Computed values

compound	symmetry	method	remark	result	expt.
InNaS2	I-42d	r2SCAN	-	mean atomic volume 26.5 Å³ per atom	InNaS2 (R-3m): volume 20.76 Å³/atom (diffraction)
Be2LiCsO3	Cm	HSE06	-	computed Eg^dir 4.63 eV	-
CaBa2Li2CsF9	P6_3/mmc	r2SCAN	-	mean atomic volume 14.6 Å³ per atom	-
BiPO4	I-42m	r2SCAN	-	E_f -2.06 eV/atom	BiPO4 (monoclinic, P21/c): formation enthalpy -1173 kJ/mol
Tl3Ge2F11	I4/mmm	r2SCAN	-	mean atomic volume 17.2 Å³ per atom	-
CsNaAu2	P4/mmm	r2SCAN	-	E_f -0.28 eV/atom	-
Cr2BeS4	Pnma	HSE06	-	computed band gap 1.52 eV	-
ZnCrF7	Imma	r2SCAN+U	the magnetic order is undecided	largest local moment 0.87 μ_B; magnetization 0.00 T; FM stabilisation energy against the most favourable competing order 0.0 meV per magnetic atom	-
CsCo3O6	C2	r2SCAN+U	-	computed Eg^dir 1.78 eV	-
HgRb3Br5	I4/mcm	r2SCAN+rVV10	-	shear modulus 7 GPa; tensile modulus 19 GPa	-
Bi2Ca2Ra	P-3m1	HSE06 with spin-orbit coupling	-	computed band gap 1.12 eV	-
ZnGdCsTe3	Cmcm	r2SCAN	-	largest local moment 7.02 μ_B; magnetization 0.00 T; FM stabilisation energy against the most favourable competing order -1 meV per magnetic atom	-
LaSr3P3	Pm-3m	r2SCAN	-	largest local moment 0.01 μ_B; magnetization 0.02 T; abs((N_↑ − N_↓)/(N_↑ + N_↓)) at EF 40 %	-
AlKSi2S6	P1	r2SCAN	-	magnetic moment 0.00 μB per atom	-
NaAs	P2_12_12_1	HSE06	-	computed Eg^dir 1.22 eV	-
MgRh4Zn3	P4/mmm	r2SCAN	-	ρ_calc 9.64 g/cc; E_hull (compound itself excluded from the hull) -3 meV/atom; cohesive energy of the solid 3.93 eV/atom; density of states at the Fermi energy 0.49 per eV per atom	-
ZnPb2F6	Imm2	HSE06	-	computed Eg^dir 6.26 eV; ρ_calc 7.40 g/cc; E_hull (compound itself excluded from the hull) 26 meV/atom	-
KBiS2	R-3m	r2SCAN+rVV10	-	E_f -0.95 eV/atom	-
CdMgBaP2	P3m1	HSE06	-	magnetic moment 0.00 μB per atom	-
Ru3Mo3H4	P3m1	r2SCAN	-	mean atomic volume 9.5 Å³ per atom	-
CrVOF5	P21	PBE	-	E_f -2.67 eV/atom	-
Sn3Ni3La2Sr	C2/m	r2SCAN	-	magnetic moment 0.00 μB per atom	-
TaKO2	R-3m	r2SCAN+rVV10	-	ρ_calc 8.40 g/cc; E_hull (compound itself excluded from the hull) 147 meV/atom; cohesive energy of the solid 6.08 eV/atom	-
SnAgTlTe4	I-4	r2SCAN+rVV10	-	B0 29 GPa	-
TlCdBr3	Pm-3m	HSEsol	-	magnetic moment 0.00 μB per atom	-
Na4P2Se6	Cmce	G0W0 with the Wannier-Mott model (from r2SCAN)	with the binding by the Wannier-Mott model	computed optical band gap (G0W0-BSE) 3.58 eV	-
RuCoBa2O6	P6_3mc	r2SCANh	-	E_f -2.10 eV/atom	-
CuLa2SbS5	Ima2	r2SCAN+rVV10	-	ρ_calc 5.40 g/cc; cohesive energy of the solid 4.99 eV/atom	-
Li2RbF3	Pnma	r2SCAN	-	ε∞ (r2SCAN) 1.95	-
Mn2PrSi2	I4/mmm	PBE	4f moments left out	largest local moment 1.93 μ_B; magnetization 0.00 T; abs((N_↑ − N_↓)/(N_↑ + N_↓)) at EF 0.0 %; FM stabilisation energy against the most favourable competing order -12 meV per magnetic atom	-
Cs2SeCl6	Fm-3m	PBE	-	ρ_calc 3.06 g/cc; E_hull (compound itself excluded from the hull) -99 meV/atom; cohesive energy of the solid 2.62 eV/atom	-
OsCr2	Fd-3m	PBE	-	computed band gap 0.00 eV	-